Simulation summary

1. SiPH6F, two-dimensional structure: HSE06@PBE calculated band gap 6.4 eV
2. α-alumina: LDA calculated band gap 6.4 eV; vs experimental value: band gap = 8.8 eV (α, direct)
3. strontium zinc oxide (SrZnO2) (space group P3m1), P = 0.5 GPa: HSE06@PBE calculated band gap 2.7 eV; vs experimental value: SrZnO2 (Pnma): band gap = 3.95 eV (nanostructure, optical absorption edge)
4. CdZnS2 (space group P3m1), +1% uniaxial strain along [0001]: GGA-PBEsol calculated band gap 1.3 eV